DFT results

At the DFT (PBEsol) level, BaSr₂MgTe₄ (barium strontium magnesium telluride) [Imma] shows a volume of 35 Å³ per atom.

According to r2SCAN meta-GGA, Mn5Co [Amm2] has a volume of 10 Å³ per atom.

At the DFT (PBEsol) level, BaMgCu intermetallic [P4/nmm] shows a volume of 28 Å³ per atom.

According to mBEEF, Pb₂CoSbO₆ [Fm3̄m] (remark: doubtful: the cells may be in different spin or electronic states, so their differences needn't come from the stated change) has a volume of 13 Å³ per atom.

According to r2SCAN meta-GGA, LaFe₂Si (lanthanum iron silicide) [P6₃/mmc] has a volume of 19 Å³ per atom.

According to EAM (force field), Ag₅Cu₃ intermetallic [P2/m] has a volume of 15 Å³ per atom.

According to DFT (PBEsol), KLaTi₂O₆ (potassium lanthanum titanium oxide) [Amm2] (initial space group Cm) has a volume of 12 Å³ per atom.

At the PET-OMat-S (machine-learned potential) level, μ-Nb₇Co₆ shows a volume of 14 Å³ per atom.

According to PET-OMat-S (machine-learned potential), IrCoAl2 [P4/mmm] (+1% biaxial strain in the (001) plane) has a volume of 13 Å³ per atom.

At the CHGNet 0.3.0 (machine-learned potential) level, V₃GeN [Cmcm] shows a volume of 12 Å³ per atom.

At the DFT (PBEsol) level, Co₇CuN₂ (cobalt copper nitride) [P4/mmm] shows a volume of 10 Å³ per atom.

At the HSE06 hybrid DFT level, Sr₄AuZn₃ intermetallic [Pmm2] (-2% biaxial strain parallel to (001)) shows a volume of 31 Å³ per atom.

According to DFT (PBEsol), Ta2W6NbCo [Amm2] has a volume of 16 Å³ per atom.

According to HSE06 hybrid DFT, ordered Mg₀.₂₅Cd₀.₇₅O [Pmmm] (+3% biaxial strain parallel to (001)) has a volume of 13 Å³ per atom.

According to r2SCAN meta-GGA, InAl₃NSb₃ [R3m] has a volume of 26 Å³ per atom.

At the r2SCAN meta-GGA level, SnGePb4 [Cm] (-2% uniaxial strain along [010]) shows a volume of 37 Å³ per atom.

According to PET-OMat-S (machine-learned potential), Lu2AlSi2 [Immm] has a volume of 19 Å³ per atom. As measured, it has a volume of 19.07 Å³/atom (diffraction).

According to SevenNet-0 (machine-learned potential), Ti4RuAu [P4/mmm] has a volume of 16 Å³ per atom.

According to SG4, InGeP [P3m1] has a volume of 24 Å³ per atom.

At the PET-MAD-S 1.6 (machine-learned potential) level, Nb₉AsO₂₅ [P4/n] (-3% axial strain in the [110] direction) shows a volume of 13 Å³ per atom.

According to GAM, V4W [I4/m] has a volume of 14 Å³ per atom.

At the BLYP level, LiHfIrSn intermetallic [F4̄3m] shows a volume of 18 Å³ per atom.

At the r2SCAN meta-GGA level, MgLa₂PbO₆ (magnesium lanthanum lead oxide) [R3̄] shows a volume of 14 Å³ per atom.

According to SevenNet-l3i5 (machine-learned potential), Pt₃Ag intermetallic [Pmm2] has a volume of 16 Å³ per atom. Measurements on Pt3Ag (Pm-3m) find a volume of 14.83 Å³/atom (diffraction).

At the DFT-LDA level, Ni₂GeS₄ [Fd3̄m] shows a volume of 16 Å³ per atom.

According to PET-OMat-S (machine-learned potential), CuSbSn [R3̄m] (remark: doubtful: it relaxed to a cell whose proportions differ from the given one's by over 8%) has a volume of 23 Å³ per atom.

According to DFT (PBEsol), HfScCu2Si2 [P21/m] (+1.2% biaxial strain in the (100) plane) has a volume of 15 Å³ per atom.

At the DFT (PBEsol) level, D022 TaPd3 [I4/mmm] shows a volume of 15 Å³ per atom. As measured, it has a volume of 15.01 Å³/atom (diffraction).

At the PET-OMAD-S+D3(BJ) (machine-learned potential) level, C₆H₆INO [P2₁] (at 1.5 gigapascals) shows a volume of 10 Å³ per atom.

According to r2SCAN meta-GGA, TiMo₄Al intermetallic [C2/m] has a volume of 16 Å³ per atom.

According to r²SCAN+D3(BJ)-ATM, Ba3OS2 [P-3m1] (P-3m1 order with 33% unlike pairs) has a volume of 28 Å³ per atom.

At the r2SCAN meta-GGA level, Rb₃Cs₃Cd₆AsP₅ [P31m] shows a volume of 32 Å³ per atom.